DFT results

Task: estimate the MACE-MPA-0 (machine-learned potential) result for Ge2HfSnO6 (space group P4/mmm, #123).
Answer: formation energy from the elements -1.73 eV atom⁻¹

Task: estimate the GGA-PBEsol result for LaCrTeO6 (space group P-31m).
Answer: formation energy from the elements -2.00 eV atom⁻¹

Q: What does r²SCAN give for Co3Cu3In2Bi2 (space group Pmm2, #25) (remark: doubtful: it includes the strain energy of another functional's geometry)?
A: The formation energy from the elements is 0.31 eV atom⁻¹.

Q: What does PBE+U give for Pb2ZrMnO6 (space group P4mm)?
A: The formation energy from the elements is -2.26 eV atom⁻¹.

Q: What does GGA-PBE give for CaTiO3 (space group Imma, #74)?
A: The formation energy from the elements is -3.16 eV atom⁻¹.
When CaTiO3 (Pnma) is measured, the formation enthalpy is -1658.5 kJ/mol (298 K).

Q: What does GGA-PBE give for wurtzite GaN (space group P63mc)?
A: The formation energy from the elements is -0.47 eV atom⁻¹.
When it is measured, the formation enthalpy is -130 kJ/mol (a quantity whose measured values have been debated).

Q: What does GGA-PBE give for ordered Rb0.5K0.5SbO3 (space group P4/mmm, #123)?
A: The formation energy from the elements is -1.30 eV atom⁻¹.

Q: What does PBEsol+D3(BJ) give for ordered Sn0.75Si0.25 (space group P-4m2, #115)?
A: The formation energy from the elements is 0.10 eV atom⁻¹.

Task: estimate the GGA-PBEsol result for Ti4VC5 (space group R-3m, #166).
Answer: formation energy from the elements -0.85 eV atom⁻¹

Q: What does PET-MAD-S 1.6 (machine-learned potential) give for Al3B3N5Sb (space group P3m1) (remark: doubtful: it includes the strain energy of another functional's geometry)?
A: The formation energy from the elements is -0.40 eV atom⁻¹.

Q: What does r2SCAN+rVV10 give for In3PAsSb (space group Imm2, #44) (remark: doubtful: it includes the strain energy of another functional's geometry)?
A: The formation energy from the elements is -0.26 eV atom⁻¹.

Q: What does GGA-PBE give for CaPd2Si2 (space group I4/mmm, #139)?
A: The formation energy from the elements is -0.79 eV atom⁻¹.

Task: estimate the PET-MAD-S 1.6 (machine-learned potential) result for Ga3NP2 (space group P3m1, #156).
Answer: formation energy from the elements -0.34 eV atom⁻¹

Q: What does SCAN give for HfZr2NbO8 (space group Cm) (remark: doubtful: it includes the strain energy of another functional's geometry)?
A: The formation energy from the elements is -3.53 eV atom⁻¹.

Task: estimate the SCAN result for Ta2ZrCN2 (space group Cm) (remark: doubtful: it includes the strain energy of another functional's geometry).
Answer: formation energy from the elements -1.04 eV atom⁻¹

Q: What does RPBE give for BiInGa2O6 (space group P-3m1, #164) (remark: doubtful: it includes the strain energy of another functional's geometry)?
A: The formation energy from the elements is -1.33 eV atom⁻¹.